Simulation summary

Compound, Space group, System, Method, Remark, Result, experiment
Mn2FeCoNi2, P3m1, +1.5% shear strain between [11-20] and [1-100], PBEsol, -, magnetic moment 1.93 μB/atom, -
GaCo2Ir2Mn2Si, P-4m2, "+1.5% biaxial strain in (001), no Poisson relaxation", HSE06, -, DOS within ~0.2 eV of EF 0.335 states/eV per atom; spin polarization P close to the Fermi level -14.09 %; maximum spin magnetic moment on a single atom 3.951 μ_B; energy relative to the unstrained structure 6.684 meV per atom; direction-averaged in-plane stress σip (positive for tension) 5.251 GPa, -
Y2ZnSi (yttrium zinc silicide), P4/mmm, with the lattice vectors of La2ZnSi, HSE06, -, computed band gap 0.00 eV, -
Cu3CS4, I-42m, -, HSE06, -, volume per atom 15.6 Å3/atom, -
InSeBr, P3m1, -, WC, -, conduction-band effective mass 0.19 m₀, -
V2Pt3Zn, P4/mmm, -, HSE06, doubtful: it includes the strain energy of another functional's geometry, formation enthalpy -0.68 eV atom⁻¹, -
Pb2TeS, P4/mmm, -, PBEsol, -, computed band gap 0.00 eV, -
W3Pb, Pm-3n, +1.5% biaxial strain in the (111) plane, LDA, -, DOS within ~0.2 eV of EF 0.557 states/eV per atom; energy relative to the unstrained structure 6.707 meV per atom; direction-averaged in-plane stress σip (positive for tension) 4.172 GPa, -
CaMgGe (calcium magnesium germanide), P-62m, +1.6% axial strain in the [0001] direction, PET-OMat-S (machine-learned potential), -, volume per atom 23.6 Å3/atom, -
Al7InP2As6, Pm, -, PET-OMAD-S (machine-learned potential), -, formation enthalpy -0.42 eV atom⁻¹, -
hexagonal Ge2Bi2Te5, -, biaxially strained by -1.6% in the (0001) plane, r2SCAN+rVV10, -, volume per atom 30.7 Å3/atom, -
Mn3SO8, P2, -, r2SCAN-L, not the ground state, magnetic moment 0.92 μB/atom, -
MnIn2SnO6 (manganese indium tin oxide), R3, biaxially strained by +3% in the (10-10) plane, r2SCAN, -, volume per atom 12.8 Å3/atom, -
W3C (tungsten carbide), Pnma, with the lattice vectors of Cr3C, PBEsol, -, bulk modulus K 1052 GPa, -
PdCu3Ca2Ge2P2, C2, "+2.4% biaxial strain in (001), no Poisson relaxation", BEEF-vdW, -, DOS within ~0.2 eV of EF 0.269 states/eV per atom, -
BiSr2SbO4BrCl, Pm, -, HSE06, -, computed minimum direct band gap 4.777 eV, -
In-Sn-Bi compound InSnBi, Pnma, -, r2SCAN, -, formation enthalpy 0.14 eV atom⁻¹, -
LiCN, Pnma, -, HSE06, -, computed minimum direct band gap 7.406 eV, -
CsCN5O2, Cc, -, PBEsol, -, volume per atom 16.9 Å3/atom, -
CuAu-ordered GaInP2, P-4m2, biaxially strained by +1.2% in the (001) plane, PBEsol, -, relative change in the (001) interplanar spacing -1.211 %, -
Ru-Cu-Al compound RuCu2Al4, Cmmm, -, MACE-MPA-0 (machine-learned potential), -, Hill-averaged shear modulus GH 76.47 GPa; VRH Young's modulus 194.2 GPa; Poisson's ratio νH in the Hill approximation 0.270; longitudinal sound velocity vl (polycrystalline) 6.662 km s⁻¹; isotropic aggregate VS 3.741 km s⁻¹; θD from the mean sound velocity 507.2 K, -
Ta6FeAlGa, P-6, +1% uniaxial strain along [0001], AM05, -, DOS within ~0.2 eV of EF 0.582 states/eV per atom, -
NaLiZnO2 (sodium lithium zinc oxide), P3m1, -2.4% axial strain in the [0001] direction, vdW-DF, -, volume per atom 11.4 Å3/atom, -
Mn-Au compound MnAu5, Amm2, -, r2SCAN, -, volume per atom 17.3 Å3/atom, -
zinc blende MgTe, -, at p = 3 GPa, HSE06, -, volume per atom 31.4 Å3/atom, MgTe (P63mc) at ambient pressure: volume = 32.42 Å³/atom (diffraction)
K2SnAs2 (potassium tin arsenide), Ibam, "+1.6% strain along the [010] axis, no transverse cell relaxation", r2SCAN, -, conduction-band effective mass 0.19 m₀, -
LaInS2, R-3m, -, r2SCAN, -, formation enthalpy -1.64 eV atom⁻¹, -
HfAu4Cd, C2/m, -, PBEsol, without LO-TO splitting, highest-frequency Γ mode without LO–TO splitting 158 1/cm, -
SbNO, I2_12_12_1, -4.5% axial strain in the [001] direction, HSE06+BSE, doubtful: the reference from which the result counts may be unsound, ground-state direct-exciton binding energy 0.585 eV, -
Rb2TaNbO6, Imm2, -, PBEsol, -, formation enthalpy -2.63 eV atom⁻¹, -
Y-Ag compound YAg, Cmcm, -, LDA (VWN), -, computed band gap 0.00 eV, "YAg (B2 (CsCl type), Pm-3m): band gap = 0 eV (a metal, no gap)"
Np-Fe compound NpFe2, Fd-3m, -, MACE-MPA-0 (machine-learned potential), -, volume per atom 15.3 Å3/atom, volume = 15.19 Å³/atom (diffraction)